DFT results

- orthorhombic AgInSTe in I2₁2₁2₁, #24: GGA-PBEsol formation energy -0.30 eV per atom
- orthorhombic AlCuRu in Cmcm, #63: HSE (remark: without LO-TO splitting) highest zone-center phonon frequency 391 cm⁻¹
- tetragonal Cu₂MgS₄Si in I4̄2m, #121, +2.25% biaxial strain in the (001) plane: GGA-PBEsol (remark: without LO-TO splitting) highest zone-center phonon frequency 485 cm⁻¹
- BaSr3O8 in Immm: GGA-PBEsol static dielectric constant 17.0
- B1 indium mononitride, -1.5% uniaxial strain along [110]: HSE (remark: without LO-TO splitting) highest zone-center phonon frequency 307 cm⁻¹ [expt.: InN (F-43m): highest zone-centre phonon 457 cm⁻¹ (film, Raman scattering)]
- Heusler GaNi₂Zr in Fm3̄m, #225: GGA-PBEsol formation energy -0.57 eV per atom
- tetragonal RhTa in P4/mmm, #123: PET-MAD-S 1.6 (machine-learned potential) (remark: without LO-TO splitting) highest zone-center phonon frequency 178 cm⁻¹
- orthorhombic Pb₃SeTe₃Zn in Amm2, #38: HSE volume 33.0 Å³ per atom
- rhombohedral Al₄Ir₂Ti in R3̄m, #166: LDA (remark: doubtful: it includes the strain energy of another functional's geometry) formation energy -0.82 eV per atom
- orthorhombic GaInPSb in Pmm2, #25, +3% uniaxial strain along [100]: r²SCAN (remark: without LO-TO splitting) highest zone-center phonon frequency 310 cm⁻¹
- monoclinic O₈P₂SrTi in C2/m, #12: r²SCAN mean distance from the Ti site to its 6 nearest neighbours 1.943 Å
- ZnS in P63mc, +3% biaxial strain in the (0001) plane: r²SCAN calculated band gap 2.36 eV [expt.: unstrained ZnS (phase not stated): band gap 3.54 eV (298 K)]
- orthorhombic InSb₂ScTe₆ in Imm2, #44: optB86b-vdW (remark: doubtful: it includes the strain energy of another functional's geometry) formation energy -0.30 eV per atom
- trigonal GeTe₂Zn in P3m1, #156: r²SCAN+rVV10 hole mass (harmonic mean over directions) 0.448 m_e
- tetragonal CoCu₂Ni in I4̄m2, #119: GGA-PBEsol elastic constant C12 169.4 GPa, elastic constant C13 170.9 GPa, elastic constant C33 254.4 GPa, elastic constant C44 118.9 GPa, largest spin moment on one atom 1.559 μB, Poisson's ratio (Hill average) 0.327
- orthorhombic AuLiS in Cmcm, #63: GGA-PBEsol (remark: without LO-TO splitting) highest zone-center phonon frequency 385 cm⁻¹
- tetragonal Au₅Cr₂Pt in I4/mmm, #139: PET-OMat-S (machine-learned potential) bulk modulus 117 GPa
- trigonal Br₆NaPbTl in P312, #149: HSE elastic constant C33 16.71 GPa, elastic constant C44 3.58 GPa, Poisson's ratio (Hill average) 0.350, longitudinal speed of sound in a polycrystal 2.030 km/s, transverse speed of sound in a polycrystal 0.976 km/s, elastic Debye temperature 99.71 K
- tetragonal GaHf₂Pt₂Sb in I4̄2d, #122: GGA-PBEsol hole mass (harmonic mean over directions) 0.430 m_e, shear modulus (Hill average) 64.97 GPa, Young's modulus (Hill average) 170.8 GPa, elastic constant C11 221.3 GPa, elastic constant C12 121.0 GPa
- hexagonal ClF₂Li in P6₃/mmc, #194: DD-r²SCANH calculated smallest direct gap 5.934 eV
- tetragonal AlRh₄Zn₃ in I4/mmm, #139: PBEsol+DMFT largest lasting moment of a d shell in the paramagnet 0.061 μB, largest instantaneous moment of a d shell 1.087 μB, mass enhancement of the quasiparticles 1.129
- cubic barium gadolinium tantalum oxide in Fm3̄m, #225: r²SCAN net magnetic moment 0.70 μB per atom
- orthorhombic AuSnSrZn₂ in Imm2, #44: r²SCAN resistivity at 300 K 23.9 μΩ cm
- SrPt2B2C in I4/mmm: GGA-PBEsol (remark: without LO-TO splitting) highest zone-center phonon frequency 1310 cm⁻¹